Simulation summary

Q: What does PBEsol give for CuLiNaF6 (P-31c, #163)?
A: The theoretical band gap is 0.00 eV.

Task: estimate the HSE06 result for Ga2ZnSiO6 (P-6m2, #187).
Answer: theoretical band gap 0.31 eV

Task: estimate the WC result for Sc4La2As2S (Cm, #8) (-2.4% biaxial strain parallel to (001)).
Answer: theoretical band gap 0.00 eV

Task: estimate the HSE06 result for NbScSr2O6 (I4/m, #87).
Answer: theoretical band gap 4.58 eV

Task: estimate the HSE06 result for Ca4K4AsP3 (Amm2, #38).
Answer: theoretical band gap 2.29 eV

Task: estimate the DD-r2SCANH result for Zn2BeTe3 (Cmc2_1, #36).
Answer: theoretical band gap 2.91 eV

Task: estimate the LDA (VWN) result for Ti7Te (Fm-3m, #225) (pressure: 3 GPa).
Answer: theoretical band gap 0.00 eV

Task: estimate the TASK result for Tl2ZnF4 (I4/mmm) (+1% biaxial strain in the (001) plane).
Answer: theoretical band gap 5.46 eV

Task: estimate the WC result for Pd6AuAg (P4/mmm).
Answer: theoretical band gap 0.00 eV

Task: estimate the r2SCAN result for Ag2Co4MoTi (P-4m2, #115).
Answer: theoretical band gap 0.00 eV

Task: estimate the N12 result for GaCr4 (I4/m, #87).
Answer: theoretical band gap 0.00 eV

Task: estimate the vdW-DF3-opt1 result for AlInCoRh (F-43m, #216).
Answer: theoretical band gap 0.00 eV

Task: estimate the r2SCAN result for BWO (Bi2WO6) (Aea2, #41) ((001) in-plane biaxial strain of -4.5%, no out-of-plane cell relaxation).
Answer: theoretical band gap 2.10 eV

Q: What does SCAN+rVV10 give for Ga2TiZr5C2 (Amm2, #38)?
A: The theoretical band gap is 0.00 eV.

Task: estimate the PBEsol result for sillimanite (Al2SiO5) (Pnma, #62).
Answer: theoretical band gap 4.99 eV
In experiments on it, the band gap is 9.1 eV (single crystal, XPS valence edge plus core-level electron energy loss onset).

Q: What does r2SCAN give for theta-aluminium oxide?
A: The theoretical band gap is 5.57 eV.
In experiments on it, the band gap is 7.4 eV (θ).

Task: estimate the PBEsol result for ZnGa3AsTe4 (P1).
Answer: theoretical band gap 0.65 eV

Task: estimate the PBEsol+D3(BJ) result for SnAlBa2As (P2_1/m, #11) (same cell size and shape as Ba2GaSnAs) (remark: doubtful: the gap is so narrow that the bands may be crossed or inverted).
Answer: theoretical band gap 0.04 eV

Q: What does HSE06 give for Re2HfS3Se2Te (Cm, #8)?
A: The theoretical band gap is 0.78 eV.

Task: estimate the r2SCAN+D3(BJ) result for PS2 (C2).
Answer: theoretical band gap 2.10 eV

Q: What does LDA give for Hg2SnZn3S6 (P1, #1) (uniaxial [100] strain of -1.2%)?
A: The theoretical band gap is 0.63 eV.

Q: What does optPBE-vdW give for SnGe11Si2 (R3m, #160)?
A: The theoretical band gap is 0.00 eV.

Task: estimate the LDA result for Ni3LiC (Pm-3m, #221).
Answer: theoretical band gap 0.00 eV

Task: estimate the PBEsol+DMFT result for RuScSr2O6 (Fm-3m, #225) (remark: not the ground state).
Answer: theoretical band gap 0.99 eV